Ir₃Cd₇ in Im-3m, no. 229, (111) biaxial strain, ε = -1.5% by OFR2 -> D(E) averaged from about 0.4 eV below to about 0.4 eV above EF 0.493 states/eV per atom
AgCu2Sn5 in Cm by r²SCAN -> formation enthalpy 0.16 eV atom⁻¹
K₂TlPO₄ in Imm2, no. 44 by QSGW -> theoretical direct band gap 7.087 eV, median optical excitation energy 13.33 eV
LiIn₅S₄Se₄ in P-42m, no. 111, uniaxial strain ∥ [110]: -2% by PET-OMAD-S (machine-learned potential) -> E_strain 1.869 meV/atom, uniaxial tensile stress (negative in compression) -1.177 GPa
rutile stannic oxide, [110], [001] shear strain component = +2.25% by evGW@r2SCAN -> theoretical band gap 3.61 eV [expt.: SnO2 (P42/mnm): band gap 3.5 eV (n-type electrode)]
BaAu₃Cu₂ in P6/mmm, no. 191, lattice fixed to that of BaPt₃Cu₂ by HSEsol -> compression modulus 157 GPa
V₃Fe₄Ga in Pmmm, no. 47 by r²SCAN (remark: doubtful) -> D(E) averaged from about 0.2 eV below to about 0.2 eV above EF 0.840 states/eV per atom, spin polarization near EF -5.64 %, maximum spin magnetic moment on a single atom 2.509 Bohr magnetons, μ_orb of the most magnetic element 0.057 Bohr magnetons
C₁₆H₈Br₈GaS₄Se₈ in C2/c, no. 15, uniaxial strain ∥ [001]: +0.5% by rVV10 -> D(E) averaged from about 0.4 eV below to about 0.4 eV above EF 0.073 states/eV per atom
Ca₃Au₂Mg₂Sb₄ in P-3m1, no. 164 by HSE -> theoretical band gap 0.00 eV
PtHfMoS6 in P3m1 by rev-vdW-DF2 -> D(E) averaged from about 0.2 eV below to about 0.2 eV above EF 0.189 states/eV per atom
NbSi₅CGe₅ in P3m1, no. 156 by GGA-PBEsol -> D(E) averaged from about 0.4 eV below to about 0.4 eV above EF 0.430 states/eV per atom
IrPt₂Cu₃ in Pmmm, no. 47 by HSE (remark: without LO-TO splitting) -> maximum zone-center phonon frequency (no LO-TO splitting) 211 cm⁻¹
silicon dioxide in P6₃22, no. 182, uniaxial strain ∥ [0001]: -1.6% by r²SCAN -> mean atomic volume 15.7 Å^3/atom [expt.: unstrained SiO2 (P3221): volume 12.55 Å³/atom (diffraction)]
KAlBiH in P3m1, no. 156 by PET-OMat-S (machine-learned potential) (remark: without LO-TO splitting) -> maximum zone-center phonon frequency (no LO-TO splitting) 1530 cm⁻¹
La₂V₂B₃ in C2/m, no. 12 by PET-OMat-S (machine-learned potential) (remark: without LO-TO splitting) -> maximum zone-center phonon frequency (no LO-TO splitting) 688 cm⁻¹
V2Pd3Pt3 in Fmmm by r²SCAN -> formation enthalpy -0.42 eV atom⁻¹